Simulation summary

hexagonal Ac1 Br1 S1 (P63mc) by r2SCAN+rVV10 -> computed lowest direct bandgap 3.63 eV
orthorhombic Lu1 Nd1 O2 Se1 (Pnnm) by HSE06 hybrid DFT (remark: 4f levels left out) -> computed lowest direct bandgap 2.96 eV
orthorhombic Ca1 O6 Sr1 Ti2 (Pmn21) by HSE06 hybrid DFT -> computed lowest direct bandgap 3.83 eV
orthorhombic As1 Cd1 S3 Tl1 (Pmn21) by HSE06 hybrid DFT -> computed lowest direct bandgap 2.40 eV
tetragonal Cl1 Ge1 N1 (P4/nmm) by HSE06 hybrid DFT -> computed lowest direct bandgap 1.97 eV
CaBeZnAs2 (P-3m1) by HSE06 hybrid DFT -> computed lowest direct bandgap 1.95 eV
triclinic germanium(II) sulfide (GeS) (P1) by r2SCAN+D4 -> computed lowest direct bandgap 1.19 eV; vs experimental value: GeS (Pnma): smallest direct gap = 1.6 eV (single crystal, room-temperature absorption)
orthorhombic Bi1 K4 Li2 Sb1 (Pmma) by HSE06+D3 -> computed lowest direct bandgap 1.04 eV, theoretical density 3.28 g/cc, E_compound − E_competing phases 67 meV atom⁻¹
trigonal Li2 S2 Zn1 (P3m1) by r2SCAN+rVV10 -> computed lowest direct bandgap 2.72 eV
monoclinic Cl3 O2 Pb2 Tl1 (C2/m) by r2SCAN+rVV10 -> computed lowest direct bandgap 2.58 eV
orthorhombic silver aluminum oxide by r2SCAN meta-GGA -> computed lowest direct bandgap 1.49 eV
orthorhombic Ba2 Ca2 F1 Sb1 Sn1 (Cmcm) by r2SCAN meta-GGA -> computed lowest direct bandgap 0.13 eV
CsInTi2O6 (P-1) by HSE06 hybrid DFT -> computed lowest direct bandgap 4.86 eV
trigonal lithium lead triiodide (LiPbI3) (P3m1) by HSE06 hybrid DFT -> computed lowest direct bandgap 2.75 eV
rhombohedral Cl3 Li1 Pb1 (R3c) by r2SCAN+rVV10 -> computed lowest direct bandgap 4.44 eV
orthorhombic Nd4 O4 Se3 (Amm2) by HSE06 hybrid DFT (remark: 4f levels left out) -> computed lowest direct bandgap 2.26 eV; vs experimental value: optical gap = 1.9 eV (roughly, at an unstated temperature, by diffuse reflectance)
trigonal I3 Li1 Mg1 (P-31m) by r2SCAN+rVV10 -> computed lowest direct bandgap 3.85 eV
rhombohedral sodium indate (NaInO2) (R-3m) by HSE06 hybrid DFT -> computed lowest direct bandgap 3.69 eV; vs experimental value: band gap = 3.85 eV (powder, diffuse reflectance)
orthorhombic Au2 K1 Li1 O4 (Pmmm) by HSE06+D3 -> computed lowest direct bandgap 3.52 eV, theoretical density 7.21 g/cc, E_compound − E_competing phases 122 meV atom⁻¹
cubic trilithium phosphide (Li3P) (Fm-3m) by r2SCAN+rVV10 -> computed lowest direct bandgap 4.04 eV
half-Heusler ZrRhSb by HSE06 hybrid DFT -> computed lowest direct bandgap 2.51 eV
RbGe2F5 (Ima2) by HSE06 hybrid DFT -> computed lowest direct bandgap 5.02 eV
cubic Be1 Ca2 H6 (Fm-3m) by HSE06 hybrid DFT -> computed lowest direct bandgap 2.12 eV
CaCu2S2 (P-3m1) by HSE06 hybrid DFT -> computed lowest direct bandgap 2.42 eV
rhombohedral Be1 Cl12 Zr6 (R-3) by HSE06 hybrid DFT -> computed lowest direct bandgap 1.66 eV
rhombohedral C1 Cl12 Hf6 (R-3) by HSE06 hybrid DFT -> computed lowest direct bandgap 1.15 eV
Cd4In3Ga5S16 (P-4) by HSE06 hybrid DFT -> computed lowest direct bandgap 2.94 eV
cubic H6 Os1 Zn2 (Fm-3m) by HSE06 hybrid DFT -> computed lowest direct bandgap 3.58 eV
cubic lead scandium antimonate (Pb2ScSbO6) (Fm-3m) by HSE06 hybrid DFT -> computed lowest direct bandgap 3.88 eV
tetragonal Be1 C1 Mg1 (P4/nmm) by r2SCAN meta-GGA -> computed lowest direct bandgap 2.14 eV
tetragonal B1 N2 Rb3 (I4/mmm) by HSE06 hybrid DFT -> computed lowest direct bandgap 2.19 eV
rhombohedral Ga1 Se2 Y1 (R-3m) by HSE06 hybrid DFT -> computed lowest direct bandgap 1.86 eV